First-principles data

BaYCuO₃ (space group Cmcm, #63) was studied in r2SCAN shifted to the HSE06 gap, where its refractive index at long wavelengths equals 2.00, its electronic permittivity equals 4.00, its refractive index at 589 nm equals 2.05, its birefringence at long wavelengths equals 0.084, its birefringence at 589 nm equals 0.103 and its Abbe number equals 26.
Mo₃O₄(PO₄)₃ (space group P1̄, #2) was studied in r2SCAN+U shifted to the HSE06 gap, where its refractive index at long wavelengths equals 2.02, its electronic permittivity equals 4.07, its refractive index at 589 nm equals 2.07, its birefringence at long wavelengths equals 0.182, its birefringence at 589 nm equals 0.180 and its onset of direct absorption at 1 per μm equals 1.14 eV.
Rb₂TeO₄ (space group Ama2, #40) was studied in r2SCAN shifted to the HSE06 gap, where its refractive index at long wavelengths equals 1.61, its electronic permittivity equals 2.60, its refractive index at 589 nm equals 1.64, its birefringence at long wavelengths equals 0.006, its birefringence at 589 nm equals 0.006 and its Abbe number equals 38.
Within r2SCAN+U shifted to the HSE06 gap, hetaerolite (ZnMn₂O₄) is found to have a refractive index at long wavelengths of 2.12, an electronic permittivity of 4.49, a refractive index at 589 nm of 2.20, a birefringence at long wavelengths of 0.275, a birefringence at 589 nm of 0.288 and a Abbe number of 16. When it is measured, the refractive index is 2.34 (hetaerolite, at 589 nm, in the basal plane).
Within r2SCAN+rVV10 shifted to the HSE06 gap, RbTl₂ErBr₆ (space group R3, #146) is found to have a refractive index at long wavelengths of 1.88, an electronic permittivity of 3.54, a refractive index at 589 nm of 1.94, a birefringence at long wavelengths of 0.039, a birefringence at 589 nm of 0.046 and a Abbe number of 22.
Rb2AgAsCl6 (space group Fm-3m) was studied in r2SCAN+rVV10 shifted to the HSE06 gap, where its refractive index at long wavelengths equals 2.15, its electronic permittivity equals 4.61, its refractive index at 589 nm equals 2.33, its onset of direct absorption at 1 per μm equals 3.22 eV, its calculated onset above band gap equals 1.24 eV and its onset of direct absorption at 10 per μm equals 3.22 eV.
Within r2SCAN shifted to the HSE06 gap, Ba₃Si₂ (space group P4₃2₁2, #96) is found to have a refractive index at long wavelengths of 4.48, an electronic permittivity of 20.0, a refractive index at 589 nm of 3.89, a birefringence at long wavelengths of 0.143, a birefringence at 589 nm of 0.547 and an onset of direct absorption at 1 per μm of 0.77 eV.
Within r2SCAN shifted to the HSE06 gap+SOC, defect chalcopyrite CdGa₂Te₄ is found to have a refractive index at long wavelengths of 2.94, an electronic permittivity of 8.63, a refractive index at 589 nm of 3.46, a birefringence at long wavelengths of 0.003, a birefringence at 589 nm of 0.079 and an onset of direct absorption at 1 per μm of 1.86 eV. As measured, it has a refractive index of 3 (spectroscopic ellipsometry).
Within r2SCAN shifted to the HSE06 gap, SrCa2BN3 (space group P4/mmm) is found to have a refractive index at long wavelengths of 2.21, an electronic permittivity of 4.90, a refractive index at 589 nm of 2.48, a birefringence at long wavelengths of 0.432, a birefringence at 589 nm of 0.652 and an onset of direct absorption at 1 per μm of 1.92 eV.
NaTlCl₃ (space group R3, #146) was studied in r2SCAN+rVV10 shifted to the HSE06 gap, where its refractive index at long wavelengths equals 1.87, its electronic permittivity equals 3.51, its refractive index at 589 nm equals 1.97, its birefringence at long wavelengths equals 0.003, its birefringence at 589 nm equals 0.007 and its Abbe number equals 8.4.
ordered CdTe₀.₂₅Se₀.₂₅S₀.₅ (space group I4̄2m, #121) was studied in r2SCAN+rVV10 shifted to the HSE06 gap, where its refractive index at long wavelengths equals 2.47, its electronic permittivity equals 6.08, its refractive index at 589 nm equals 2.67, its birefringence at long wavelengths equals 0.007, its birefringence at 589 nm equals 0.054 and its onset of direct absorption at 1 per μm equals 1.63 eV.
KMnBr₅ (space group P1̄, #2) was studied in r2SCAN+U+rVV10 shifted to the HSE06 gap, where its refractive index at long wavelengths equals 2.31, its electronic permittivity equals 5.33, its refractive index at 589 nm equals 2.57, its birefringence at long wavelengths equals 0.275, its birefringence at 589 nm equals 0.560 and its onset of direct absorption at 1 per μm equals 1.45 eV.
Within r2SCAN+rVV10 shifted to the HSE06 gap, Tl₂GeSe₂S (space group C2/m, #12) is found to have a refractive index at long wavelengths of 2.85, an electronic permittivity of 8.14, a refractive index at 589 nm of 3.43, a birefringence at long wavelengths of 0.285, a birefringence at 589 nm of 0.657 and an onset of direct absorption at 1 per μm of 2.14 eV.
C₁₅H₁₇ClCuN₂O₂ (space group P1̄, #2) was studied in r2SCAN+rVV10 shifted to the HSE06 gap, where its refractive index at long wavelengths equals 1.80, its electronic permittivity equals 3.22, its refractive index at 589 nm equals 1.85, its birefringence at long wavelengths equals 0.396, its birefringence at 589 nm equals 0.450 and its Abbe number equals 20.
Cs₇Co₄F₁₅ (space group P2₁/c, #14) was studied in r2SCAN+U shifted to the HSE06 gap, where its refractive index at long wavelengths equals 1.54, its electronic permittivity equals 2.36, its refractive index at 589 nm equals 1.55, its birefringence at long wavelengths equals 0.005, its birefringence at 589 nm equals 0.006 and its Abbe number equals 75.
C₁₈H₁₄Cl₂N₂Zn (space group P1̄, #2) was studied in r2SCAN+rVV10 shifted to the HSE06 gap, where its refractive index at long wavelengths equals 1.87, its electronic permittivity equals 3.48, its refractive index at 589 nm equals 1.94, its birefringence at long wavelengths equals 0.299, its birefringence at 589 nm equals 0.352 and its Abbe number equals 15.
Within r2SCAN shifted to the HSE06 gap+SOC, KTlIn₂Te₄ (space group I422, #97) is found to have a refractive index at long wavelengths of 3.04, an electronic permittivity of 9.21, a refractive index at 589 nm of 3.82, a birefringence at long wavelengths of 0.225, a birefringence at 589 nm of 0.332 and an onset of direct absorption at 1 per μm of 1.83 eV.
YTa₃Se₆ (space group P6₃22, #182) was studied in r2SCAN shifted to the HSE06 gap+SOC, where its refractive index at long wavelengths equals 3.48, its electronic permittivity equals 12.1, its refractive index at 589 nm equals 4.16, its birefringence at long wavelengths equals 0.399, its birefringence at 589 nm equals 1.033 and its onset of direct absorption at 1 per μm equals 1.33 eV.
KHo₂CuSe₄ (space group Cmcm, #63) was studied in r2SCAN+rVV10 shifted to the HSE06 gap, where its refractive index at long wavelengths equals 2.51, its electronic permittivity equals 6.30, its refractive index at 589 nm equals 2.74, its birefringence at long wavelengths equals 0.107, its birefringence at 589 nm equals 0.122 and its onset of direct absorption at 1 per μm equals 2.17 eV.
Rb₃Na₂Cl₃F₂ (space group I4/mmm, #139) was studied in r2SCAN+rVV10 shifted to the HSE06 gap, where its refractive index at long wavelengths equals 1.51, its electronic permittivity equals 2.28, its refractive index at 589 nm equals 1.52, its birefringence at long wavelengths equals 0.001, its birefringence at 589 nm equals 0.001 and its Abbe number equals 55.
Within r2SCAN+U shifted to the HSE06 gap, K₂Co(NO₂)₂Cl₂ (space group P1̄, #2) is found to have a refractive index at long wavelengths of 1.64, an electronic permittivity of 2.68, a refractive index at 589 nm of 1.67, a birefringence at long wavelengths of 0.228, a birefringence at 589 nm of 0.250 and a Abbe number of 29.
Within r2SCAN shifted to the HSE06 gap, Li₄CrO₅ (space group C2/c, #15) is found to have a refractive index at long wavelengths of 2.21, an electronic permittivity of 4.91, a refractive index at 589 nm of 2.46, a birefringence at long wavelengths of 0.296, a birefringence at 589 nm of 0.411 and an onset of direct absorption at 1 per μm of 2.67 eV.
CoMnPa₂O₈ (space group I4̄, #82) was studied in r2SCAN+U shifted to the HSE06 gap, where its refractive index at long wavelengths equals 2.35, its electronic permittivity equals 5.52, its refractive index at 589 nm equals 2.51, its birefringence at long wavelengths equals 0.065, its birefringence at 589 nm equals 0.053 and its onset of direct absorption at 1 per μm equals 2.47 eV.
Within r2SCAN shifted to the HSE06 gap, LaAgCu₂F₈ (space group I4̄, #82) is found to have a refractive index at long wavelengths of 1.61, an electronic permittivity of 2.58, a refractive index at 589 nm of 1.63, a birefringence at long wavelengths of 0.069, a birefringence at 589 nm of 0.081 and a Abbe number of 30.